spinel Ge₃N₄ was studied in PBE+D3 (remark: doubtful: it includes the strain energy of another functional's geometry), where its formation energy equals -0.08 eV/atom. When Ge3N4 (phase not stated) is measured, the formation enthalpy is -15.7 kcal/mol, or -0.0973 eV/atom (298 K).
Within PET-OMat-S (machine-learned potential), quartz-type AlAsO₄ (+3% (0001) biaxial strain) is found to have a volume of 15.3 Å³/atom. In experiments on unstrained AlAsO4 (P3121), the volume is 13.63 Å³/atom (293 K, diffraction).
Within PBE, Hf₄Co₇Ge₆ (Im-3m, cubic) (-4.5% (001) biaxial strain) is found to have a density of 11.36 g/cm³, a mean distance to the nearest neighbour of 2.428 Å, a shortest distance from Ge to its first shell of neighbours of 2.333 Å, a longest distance from Ge to its first shell of neighbours of 2.613 Å and a strain normal to the (001) plane of 3.969 %.
Within PBE, RuNbO₄ (Cmmm, orthorhombic) (remark: doubtful: it includes the strain energy of another functional's geometry) is found to have a formation energy of -1.81 eV/atom.
Within PET-OMAD-S (machine-learned potential), Al₃PAs₂ (P3m1, trigonal) is found to have an elastic constant C44 of 32.71 GPa.
zincblende HfC (at a pressure of 8 GPa) was studied in PBEsol, where its volume equals 14.9 Å³/atom.
Within PBE, MgCdSe2 (R3m) (+1% biaxial strain in the (10-10) plane, other dimensions held) is found to have a mean distance to the nearest neighbour of 2.636 Å, a shortest distance from Se to its first shell of neighbours of 2.619 Å and a longest distance from Se to its first shell of neighbours of 2.698 Å.
InGaZnO₄ (R3m, rhombohedral) (+2% (0001) biaxial strain) was studied in PBEsol, where its electron effective mass equals 0.18 m_e. In the lab, unstrained InGaZnO4 (R-3m) shows an electron mass of 0.2 m_e (Seebeck coefficient against carrier density).
Sc3BN4 (Pm) (at 6 GPa) was studied in r2SCAN, where its calculated smallest direct gap equals 1.262 eV.
Within PBE, In₃O₄ (Fd-3m, cubic) is found to have a density of 6.561 g/cm³, a mean distance to the nearest neighbour of 2.228 Å, a lattice constant a of 9.386 Å and a mean distance from the In site to its first shell of neighbours of 2.237 Å.
PtPdGeSi (P4mm) was studied in PET-OMat-S (machine-learned potential), where its bulk modulus equals 145 GPa.
SnAs₂S₄ (Pnma, orthorhombic) was studied in r2SCAN, where its calculated band gap equals 0.85 eV.
BaYbPBr (R3m, rhombohedral) was studied in PET-OMat-S (machine-learned potential) (remark: doubtful: it relaxed to a cell whose proportions differ from the given one's by over 8%), where its volume equals 29.4 Å³/atom.
BiSb3STe5 (R3m) was studied in LDA, where its calculated smallest direct gap equals 0.171 eV.
Within SCAN, Rh2O3(II)-type In₂O₃ (+1.5% (001) biaxial strain) (remark: doubtful) is found to have a hole mass (harmonic mean over directions) of 2.797 m_e.
Within PET-OMat-S (machine-learned potential), TaP (P-6m2, hexagonal) (-1.5% (11-20) biaxial strain) is found to have an energy relative to the unstrained cell of 9.142 meV/atom and a mean in-plane stress, positive in tension of -6.029 GPa.
ZrTaNbN₃ (Amm2, orthorhombic) (-1.5% strain applied along the [100] axis) was studied in PBEsol, where its longest distance from Zr to its first shell of neighbours equals 2.279 Å and its mean transverse strain equals 0.357 %.
Within WC, Ag (Fm-3m, cubic) is found to have a density of states within about 0.2 eV of the Fermi level of 0.276 states/eV per atom, a mean Fermi velocity of 13.84 10⁵ m/s, a Drude plasma energy (mean over directions) of 8.945 eV and a resistivity times mean free path, ρλ (mean over directions) of 8.703 10⁻¹⁶ Ω m². As measured, Ag (Fm-3m) has a plasma energy of 9.2 eV (optical constants).
Within r2SCAN+rVV10, PtRu₃Ge₂Si₂ (Amm2, orthorhombic) is found to have a density of states within about 0.2 eV of the Fermi level of 0.367 states/eV per atom.
NbMoN₂ (P-3m1, trigonal) (in the unit cell of WMoN₂) was studied in PBEsol, where its density of states within about 0.2 eV of the Fermi level equals 0.391 states/eV per atom and its mean Fermi velocity equals 6.165 10⁵ m/s.
Cd₂SSe (C2/m, monoclinic) was studied in PBEsol, where its density equals 6.653 g/cm³, its mean distance to the nearest neighbour equals 2.671 Å, its lattice constant a equals 12.92 Å, its lattice constant b equals 3.892 Å, its lattice constant c equals 6.776 Å and its β of the conventional cell equals 100.3 °.
Within LDA, Sr₂HfTiO₆ (Pmm2, orthorhombic) (remark: doubtful: it includes the strain energy of another functional's geometry) is found to have a formation energy of -3.61 eV/atom.
Within PBEsol, HgMg3S2Se2 (Cmm2) is found to have a density of 4.126 g/cm³, a mean distance to the nearest neighbour of 2.497 Å, a lattice constant a of 8.258 Å, a lattice constant b of 8.274 Å, a lattice constant c of 5.838 Å and a mean distance from the Hg site to its 4 nearest neighbours of 2.608 Å.
MgCuO₂ (P-6m2, hexagonal) (+1% (0001) biaxial strain) was studied in PET-OMat-S (machine-learned potential), where its energy relative to the unstrained cell equals 1.441 meV/atom and its mean in-plane stress, positive in tension equals 1.952 GPa.
T2-V₅B₂Si (+3% strain applied along the [110] axis) was studied in r2SCAN, where its calculated band gap equals 0.00 eV.
Within WC, TiVO₄ (I-4m2, tetragonal) (starting from the F₂₂₂ structure) is found to have a magnetic moment of 0.17 μB/atom.
Within PBEsol, SiSn (R3m, rhombohedral) is found to have a volume of 26.9 Å³/atom.
TaMoCN (R3m, rhombohedral) was studied in PBE, where its volume equals 10.9 Å³/atom.
spinel Hf₃N₄ was studied in PBE, where its lowest optical phonon at the zone centre (negative if imaginary) equals 63.19 cm⁻¹.
Within PBEsol, Ba2FeNbO6 (P4/mmm) (P4/mmm order with 33% unlike pairs) is found to have a lattice constant a of 3.993 Å, a lattice constant c of 8.243 Å, a density of 6.563 g/cm³ and a mean distance to the nearest neighbour of 2.138 Å.
InCu₇O₄ (C2/m, monoclinic) was studied in PBEsol, where its formation energy equals -0.40 eV/atom.
Within PBEsol, NaLi₂Sc₃N₃Cl₃ (Cm, monoclinic) (-1.2% (010) biaxial strain) (remark: doubtful) is found to have an electron effective mass of 0.87 m_e.